{"compound": "Pt2Mo-type VNi2", "space_group": "Immm", "system": "(001) surface, 11.3 Å film", "method": "DFT (PBEsol)", "mean nearest-neighbour distance [Å]": 2.474, "film thickness measured between the outermost atomic centers [Å]": 9.902, "min. internuclear distance [Å]": 2.472}
{"compound": "ordered Cd₀.₇₅Zn₀.₂₅Se₀.₇₅S₀.₂₅", "space_group": "Pm", "method": "DFT-LDA", "volume [Å³/atom]": 25}
{"compound": "rutile WO₂", "method": "DFT (PBEsol)", "volume [Å³/atom]": 11, "lab value": "WO2 (P21/c): volume = 11.09 Å³/atom (diffraction)"}
{"compound": "BiSbSeTe2", "space_group": "R3m", "system": "sheet, 2 layers", "method": "DFT-LDA", "remark": "doubtful", "VBM depth below vacuum [eV]": 5.0}
{"compound": "MgFeClBr₃", "system": "2D form", "method": "LAK", "VBM depth below vacuum [eV]": 5.6}
{"compound": "WC-type MoP(11-20) surface", "system": "9.6 Å thick film", "method": "DFT (PBE)", "remark": "doubtful: it includes the strain energy of another functional's geometry", "surface energy γ [J/m^2]": 2.5}
{"compound": "RuS2", "space_group": "Pnnm", "system": "(001) surface, 3.6 Å film", "method": "DFT (PBE)", "surface energy γ [J/m^2]": 0.9}
{"compound": "HfTa₂C₃", "space_group": "P-3m1", "system": "tungsten-for-hafnium substitution, 1 in every 4 substituted", "method": "DFT (PBE)", "lattice constant a [Å]": 3.191, "c [Å]": 7.800, "avg. dopant–NN distance (6 neighbors) [Å]": 2.248, "volume change per atom [%]": -1.620}
{"compound": "ordered Mg₀.₅Hg₀.₅Te₀.₂₅Se₀.₇₅", "space_group": "R3m", "system": "bromine-for-selenium substitution (site 2 of 3), 1 in every 12 substituted", "method": "DFT (PBEsol)", "substitution energy E_sub [eV]": -0.2}
{"compound": "SnC", "space_group": "Fm-3m", "system": "(001) surface, 7.1 Å film", "method": "DFT (PBEsol)", "remark": "doubtful", "density of states within about 0.2 eV of the Fermi energy [states/eV per atom]": 0.471}
{"compound": "In2AlN3", "space_group": "P3m1", "system": "neutral O interstitial, 24-atom cell, from the pure elements", "method": "MACE-MPA-0 (machine-learned potential)", "defect formation energy [eV]": -0.6}
{"compound": "ThGaSi", "space_group": "I-4m2", "system": "(100) surface, 8.3 Å film", "method": "MACE-MPA-0 (machine-learned potential)", "surface energy γ [J/m^2]": 1.2}
{"compound": "wurtzite GaN", "space_group": "P63mc", "system": "neutral F interstitial, 36-atom cell, Ga-rich", "method": "DFT (PBEsol)", "defect formation energy [eV]": 1.2}
{"compound": "FeB-type TiSi(100) surface", "system": "16.3 Å thick film", "method": "DFT-LDA", "work function [eV]": 3.2}
{"compound": "Sb4S3Te3", "space_group": "Cm", "system": "sheet, 1 layer", "method": "r2SCAN+D4", "remark": "doubtful", "conduction band minimum below the vacuum level [eV]": 4.8}
{"compound": "LaRu₂Si₂", "space_group": "I4/mmm", "method": "DFT (PBEsol)", "lattice constant a [Å]": 4.201, "c [Å]": 9.864, "mass per unit volume [g/cm3]": 7.576, "mean nearest-neighbour distance [Å]": 2.549, "min. internuclear distance [Å]": 2.377, "lab value": "a = 4.22, c = 9.951 Å (diffraction)"}